Q: What does HISS give for La1 Ni1 Sr2 (P4mm) (keeping the Ca<sub>2</sub>LaNi lattice)?
A: The computed bandgap energy is 0.00 eV.

Q: What does PBEsol+DMFT give for D03 Fe<sub>3</sub>Ga (at a pressure of 6 GPa)?
A: The computed bandgap energy is 0.00 eV.

Task: estimate the HSEsol result for As2 Ga3 N1 (P3m1).
Answer: computed bandgap energy 0.00 eV

Q: What does evGW0@PBEsol give for As1 Ba4 Bi1 O8 (Cmmm) (keeping the Ba<sub>4</sub>BiSbO<sub>8</sub> lattice)?
A: The computed bandgap energy is 2.75 eV.

Task: estimate the HSE12s result for Ge2 In1 Sc1 Se5 (P3m1) (keeping the ScGe<sub>2</sub>BiSe<sub>5</sub> lattice).
Answer: computed bandgap energy 0.00 eV

Q: What does PBEsol+DMFT give for In1 Nb1 Ni2 (P4/mmm)?
A: The computed bandgap energy is 0.00 eV.

Q: What does DFT-HSE06 give for ScAlO3 (Pmn21)?
A: The computed bandgap energy is 5.08 eV.

Task: estimate the DFT-HSE06 result for Pb1 S1 Se1 Sn1 (R3m) (-2% isotropic strain within the (0001) plane).
Answer: computed bandgap energy 0.00 eV

Q: What does HISS+SOC give for C2 Cl1 F1 La2 N4 (Pm)?
A: The computed bandgap energy is 5.07 eV.

Task: estimate the HSE03 result for Rh3 Sc2 Ti1 (Cmmm).
Answer: computed bandgap energy 0.00 eV

Task: estimate the LDA (VWN) result for C4 Cr1 Nb3 (Pm-3m) (+2% isotropic strain within the (001) plane).
Answer: computed bandgap energy 0.00 eV

Task: estimate the DFT-HSE06 result for ordered Mg<sub>0.5</sub>Zn<sub>0.5</sub>SnTe<sub>2</sub> (C2/m).
Answer: computed bandgap energy 0.00 eV

Task: estimate the DFT-HSE06 result for O8 Pd1 Pt1 Ru2 (Immm).
Answer: computed bandgap energy 0.00 eV

Q: What does HISS give for Mg1 Pb2 Se4 Sn1 (P2/m) ([010] axis strained uniaxially by +0.75%)?
A: The computed bandgap energy is 0.28 eV.

Task: estimate the DFT-HSE06 result for Ba2 Bi1 O6 Sc1 (R-3) (remark: doubtful).
Answer: computed bandgap energy 3.66 eV

Task: estimate the optPBE-vdW result for RuPt2Ag (P4/mmm).
Answer: computed bandgap energy 0.00 eV

Q: What does DFT-PBEsol give for ordered In<sub>0.25</sub>Al<sub>0.5</sub>Ga<sub>0.25</sub>P<sub>0.25</sub>Sb<sub>0.75</sub> (Cm)?
A: The computed bandgap energy is 0.21 eV.

Q: What does PBEsol0 give for Ge2SeTe (R3m) (+2% biaxial strain in the (0001) plane)?
A: The computed bandgap energy is 1.23 eV.

Task: estimate the DFT-HSE06 result for Sr3CaN4H2 (P1).
Answer: computed bandgap energy 0.00 eV

Q: What does DFT-HSE06 give for ZrSiS (P4/nmm)?
A: The computed bandgap energy is 0.00 eV.
As measured, it has a band gap of 0 eV (tetragonal layered, metallic, no gap).

Task: estimate the MN12-SX result for RuPSe (P21/c).
Answer: computed bandgap energy 0.89 eV

Q: What does DFT-r2SCAN give for Pb4 S1 Se4 Zn1 (R3m)?
A: The computed bandgap energy is 0.91 eV.

Q: What does DD-r²SCANH give for pyrite-type magnesium peroxide (uniaxial ε_[001] = +3%, ε<sub>⊥</sub> = 0)?
A: The computed bandgap energy is 8.78 eV.
Experiment gives MgO2 (Pa-3) an optical gap of 4.41 eV (nanostructure, UV-Vis absorption).

Q: What does DFT-HSE06 give for Nb3 Rh1 (Pm-3n) (+1.5% isotropic strain within the (001) plane)?
A: The computed bandgap energy is 0.00 eV.
Experimentally, unstrained Nb3 Rh1 (Pm-3n) has a band gap of 0 eV (a metal, no gap).

Task: estimate the HSE12 result for Ti4FeNi (P4/mmm).
Answer: computed bandgap energy 0.00 eV

Task: estimate the HISS result for Y2ZnFe3 (R-3m).
Answer: computed bandgap energy 0.00 eV

Q: What does PBEsol+SOC give for P1 Si1 W2 (P4mm)?
A: The computed bandgap energy is 0.00 eV.

Q: What does DFT-HSE06 give for Bi1 Li1 Ru1 Zr1 (F-43m) (keeping the LiZrRuSb lattice)?
A: The computed bandgap energy is 1.54 eV.

Task: estimate the LDA+SOC result for Au1 In2 Pd1 (P-3m1).
Answer: computed bandgap energy 0.00 eV

Task: estimate the r²SCAN+SOC result for Ga2 Ge2 Mg1 (I4/mmm).
Answer: computed bandgap energy 0.00 eV

Task: estimate the PBEsol+DMFT result for Mg2Sc2Pd (I4/mmm).
Answer: computed bandgap energy 0.00 eV

Q: What does DFT-HSE06 give for strontium peroxide (Pa-3)?
A: The computed bandgap energy is 5.05 eV.